- Sr4V4O11 in C2/m: HSE computed minimum vertical gap between the valence and conduction bands 1.58 eV, theoretical density 5.18 g/cc, E_hull (compound itself excluded from the hull) 37 meV/atom
- Al5As3Se3 in Pmm2: HSE computed minimum vertical gap between the valence and conduction bands 2.03 eV
- BeMgSi2As4 in I-4: HSE computed minimum vertical gap between the valence and conduction bands 1.79 eV
- V3KO7 in Pmmn: r2SCAN+U computed minimum vertical gap between the valence and conduction bands 1.10 eV
- PdAg2O2 in Immm: HSEsol computed minimum vertical gap between the valence and conduction bands 2.25 eV, theoretical density 8.85 g/cc, E_hull (compound itself excluded from the hull) 37 meV/atom
- PdLi2Cl4 in Cmce: HSE computed minimum vertical gap between the valence and conduction bands 2.69 eV, bandgap calculated with spin–orbit coupling (SOC) 2.64 eV
- BeLi2I4 in I-42m: HSE computed minimum vertical gap between the valence and conduction bands 5.31 eV, bandgap calculated with spin–orbit coupling (SOC) 4.95 eV
- TiFeTe in F-43m: HSE computed minimum vertical gap between the valence and conduction bands 2.63 eV
- NpBi6O12 in R-3: HSE computed minimum vertical gap between the valence and conduction bands 3.41 eV, theoretical density 8.90 g/cc, E_hull (compound itself excluded from the hull) -9 meV/atom
- CaYBiSe4 in P2/m: HSE computed minimum vertical gap between the valence and conduction bands 2.01 eV
- Ag2B2Te3S in C2: HSE computed minimum vertical gap between the valence and conduction bands 1.61 eV, theoretical density 6.19 g/cc, E_hull (compound itself excluded from the hull) 224 meV/atom
- AlSb in F-43m: HSE computed minimum vertical gap between the valence and conduction bands 2.31 eV, bandgap calculated with spin–orbit coupling (SOC) 1.54 eV [experimental value: smallest direct gap = 2.21 eV (298 K), band gap = 1.62 eV (cubic, 298 K)]
- RuSr3O6 in P2_1/c: HSE computed minimum vertical gap between the valence and conduction bands 1.31 eV
- Nb2Sr2O7 in Cmc2_1: HSE computed minimum vertical gap between the valence and conduction bands 4.39 eV [experimental value: band gap = 4.0 eV (layered perovskite)]
- Sc2Ti2O7 in C2/m: HSE computed minimum vertical gap between the valence and conduction bands 5.58 eV
- HgNb2O6 in C2/m: HSE computed minimum vertical gap between the valence and conduction bands 4.17 eV
- double perovskite YSr2SbO6: HSE computed minimum vertical gap between the valence and conduction bands 5.85 eV
- Si2Se in Imma: HSE computed minimum vertical gap between the valence and conduction bands 0.86 eV
- CdMg3Te4 in P-4m2: HSE computed minimum vertical gap between the valence and conduction bands 2.70 eV, bandgap calculated with spin–orbit coupling (SOC) 2.42 eV, theoretical density 4.218 g/cc, E_hull (compound itself excluded from the hull) 2 meV/atom [experimental value: CdMg3Te4 (alloy, F-43m): band gap = 2.8 eV (film)]
- Cu3K2CsAs2 in R-3m: r²SCAN computed minimum vertical gap between the valence and conduction bands 1.33 eV, bandgap calculated with spin–orbit coupling (SOC) 1.30 eV
- VAl2O5 in Cmcm: r2SCAN+U+rVV10 computed minimum vertical gap between the valence and conduction bands 0.83 eV
- Cr3Al2CuS8 in R3m: HSE computed minimum vertical gap between the valence and conduction bands 2.14 eV
- BaSrInSbO6 in F-43m: HSE computed minimum vertical gap between the valence and conduction bands 2.89 eV
- Ba(C6H4O2N)(NO3) in P-1: HSE computed minimum vertical gap between the valence and conduction bands 4.45 eV